ordered Mo0.5W0.5SSe (P-6m2, No. 187) by PBE+D3(BJ) -> V/N 18.5 Å³ per atom
HfSnGeSiS8 (P2, No. 3) by GGA-PBEsol -> calculated E_gap 0.00 eV
Ir-Ni compound Ir11Ni (P-6m2, No. 187) by r2SCAN+SOC -> density of electronic states g(E) within roughly 0.4 eV on either side of the Fermi level 1.239 states/eV per atom
MgSiAs2 (Pna2_1, No. 33), on the lattice of MgSiP2 by HSE06@PBE -> calculated E_gap 2.10 eV [experimental value: unstrained MgSiAs2 (I-42d): band gap = 1.83 eV]
ordered Hf0.25Ti0.75O2 (Cmmm, No. 65), +0.75% biaxial strain in the (010) plane by GGA-PBEsol -> calculated direct gap Eg,dir 2.046 eV
Ir-Ni-Cu-Al compound IrNi5Cu2Al8 (Cmmm, No. 65) by PET-OMat-S (machine-learned potential) -> V/N 12.6 Å³ per atom
indium tantalum selenide (InTaSe4) (P-6m2, No. 187), at 2 GPa by PBE+D3(BJ) -> density of electronic states g(E) within roughly 0.2 eV on either side of the Fermi level 0.807 states/eV per atom
TaWCN (R3m, No. 160) by GGA-PBE -> formation energy from the elements -0.33 eV/atom
hcp Zn (P63/mmc) by PBE+D3(BJ) -> calculated E_gap 0.00 eV [experimental value: band gap = 0 eV (a metal, no gap)]
PbSi2N4 (P2_1/m, No. 11) by optB88-vdW -> mh* (harmonic average over directions) 1.393 m_0
ordered In0.5Ga0.5Se0.5Te0.5 (Cm, No. 8), -1.5% biaxial strain in the (100) plane, other dimensions held by GGA-PBEsol -> average nearest-neighbour interatomic distance 2.806 Å, min. Ga–1NN distance 2.744 Å, largest Ga–ligand distance in the first coordination shell 2.951 Å
Sr2Mn2ZnSn3 (I4mm) by r²SCAN -> net magnetization 0.86 μ_B/atom
SnC (P63mc), +1.5% uniaxial strain along [1-100] by GGA-PBEsol -> a-axis length 3.588 Å, cell length c 11.59 Å, mass density 6.786 g/cc, average nearest-neighbour interatomic distance 2.179 Å, min. Sn–1NN distance 2.178 Å, largest Sn–ligand distance in the first coordination shell 2.190 Å
Zr-Mo-Pd compound ZrMoPd6 (Pmm2, No. 25) by EAM (force field) -> lowest optical phonon frequency at Γ (imaginary shown as negative) 58.65 1/cm
ScGe2SbTe5 (P3m1, No. 156), -0.5% uniaxial strain along [11-20] by PBE0 -> calculated direct gap Eg,dir 1.255 eV
ordered Ba0.5Sr0.5HfO3 (P4/mmm, No. 123), +4.5% shear strain between [110] and [001] by PBE0@PBE -> calculated E_gap 5.91 eV